[PBEsol] α-NaAlO₂ in R3̄m, #166: calculated direct gap E_g,dir = 4.928 eV
[HSE06@PBE] MgCaCl₄ in P2/m, #10: calculated direct gap E_g,dir = 6.421 eV
[PBE+D3(BJ)] ordered Hf₀.₅Zr₀.₅Se₂ in P2₁/m, #11 (remark: doubtful: the gap is so narrow that the bands may be crossed or inverted): calculated direct gap E_g,dir = 0.328 eV
[HSEsol] TiSiO₄(010) surface in Cmmm, #65, 9.5 Å thick film: calculated direct gap E_g,dir = 1.940 eV
[RPBE] sinoite (Si₂N₂O), (010) facet, 11.0 Å thick film: calculated direct gap E_g,dir = 3.367 eV
[HSEsol] BiSbSeTe₂ in R3m, #160, freestanding sheet, layer count 2: calculated direct gap E_g,dir = 0.737 eV
[rVV10] SiP in C2/m, sheet, 3 layers: calculated direct gap E_g,dir = 1.245 eV [measured: bulk SiP (Cmc21): band gap = 1.71 eV]
[HSE06] SiO₂, (110)-oriented film, thickness of about 11 Å, with substitution of the outermost O by Se: calculated direct gap E_g,dir = 3.759 eV
[HSE06@PBE] SnPtS₄ in C2/m, #12, freestanding sheet, layer count 2: calculated direct gap E_g,dir = 2.001 eV
[vdW-DF2] ordered Cd₀.₅Zn₀.₅Se(112̄0) surface in P3m1, #156, 6.2 Å thick film: calculated direct gap E_g,dir = 1.580 eV [measured: bulk Cd0.5Zn0.5Se (alloy, F-43m): band gap = 2.1 eV (experimental value quoted from Adachi's 2009 compilation)]
[HSE06@PBE] Al₃P₂As in Pmn2₁, #31: calculated direct gap E_g,dir = 2.006 eV
[HSE06@PBE] W₂MoS₆ in Cm, #8, freestanding sheet, layer count 2: calculated direct gap E_g,dir = 2.295 eV